| crystal | symmetry | theory | result | observed |
|---|---|---|---|---|
| ilmenite-type MnGeO$_3$ | R$\bar{3}$ | r2SCAN+rVV10 | volume 10.4 Å³ per atom | MnGeO3 (Pbca): volume = 12.07 Å³/atom (diffraction) |
| Rb2SnSb2 | Ibam | r2SCAN+rVV10 | density 4.16 g/cm³; energy above competing phases 20 meV/atom; cohesive energy 2.61 eV/atom | - |
| trigonal GdBiO$_3$ | P3m1 | DFT (r2SCAN) | energy of formation -2.44 eV per atom | - |
| monoclinic TlBS$_3$ | P2$_1$/c | DFT (r2SCAN) | volume 22.1 Å³ per atom | volume = 21.44 Å³/atom (diffraction) |